Simulation summary

strontium lanthanum antimonide SrLa3Sb2 [#129] | r2SCAN+rVV10 | formation energy per atom: -1.08 eV atom⁻¹
V2W4O17 [C2/m] | r²SCAN | formation energy per atom: -2.34 eV atom⁻¹
Ti2Ta2C2Bi [#194] | r²SCAN | formation energy per atom: -0.61 eV atom⁻¹
Mg-V-Rh compound Mg3VRh4 [#229] | r²SCAN | formation energy per atom: -0.51 eV atom⁻¹
Ti3CuBiCa3O12 [#1] | r²SCAN | formation energy per atom: -2.79 eV atom⁻¹
silver bismuth telluride AgBi2Te4 [#166] | LDA | formation energy per atom: -0.13 eV atom⁻¹
Fe12GeSi8Te3 [P4mm] | r²SCAN | formation energy per atom: -0.06 eV atom⁻¹
Cr4AlB5 [Cmcm] | r²SCAN | formation energy per atom: -0.39 eV atom⁻¹
monoclinic double perovskite strontium yttrium niobate | PBEsol | formation energy per atom: -3.19 eV atom⁻¹
neodymium tantalate [#14] | r²SCAN | formation energy per atom: -3.49 eV atom⁻¹
TaY2GeC2 [#194] | r²SCAN | formation energy per atom: -0.66 eV atom⁻¹
2H-lanthanum dibromide | r2SCAN+D4 | formation energy per atom: -2.07 eV atom⁻¹
lutetium actinium aluminum oxide LuAc2AlO6 [#148] | r²SCAN | formation energy per atom: -3.65 eV atom⁻¹
Ni12In6TaTe12 [P-1] | r2SCAN+rVV10 | formation energy per atom: -0.23 eV atom⁻¹
V-Ru-Ir compound VRu3Ir2 [#63] | r²SCAN | formation energy per atom: -0.29 eV atom⁻¹
cesium rhodium oxide CsRh3O6 [#8] | r²SCAN | formation energy per atom: -1.09 eV atom⁻¹
Sr2LaPt2 [R-3] | r²SCAN | formation energy per atom: -0.90 eV atom⁻¹
Nb2Ba2O5N [#63] | r²SCAN | formation energy per atom: -2.81 eV atom⁻¹
zinc-blende beryllium sulfide | HSE06+D3 | formation energy per atom: -1.22 eV atom⁻¹ [experiment: formation enthalpy -233 kJ/mol (298 K, thermochemical tables)]
CuAl2PN4 [I-4] | r²SCAN | formation energy per atom: -0.95 eV atom⁻¹
magnesium platinum oxide Mg2PtO4 [#1] | r²SCAN | formation energy per atom: -1.99 eV atom⁻¹
VSbO5 [#13] | r2SCAN+rVV10 | formation energy per atom: -1.99 eV atom⁻¹
silver beryllium aluminum sulfide AgBe2AlS4 [#82] | r²SCAN | formation energy per atom: -1.00 eV atom⁻¹
beryllium aluminum phosphide Be3Al2P4 [#121] | r²SCAN | formation energy per atom: -0.45 eV atom⁻¹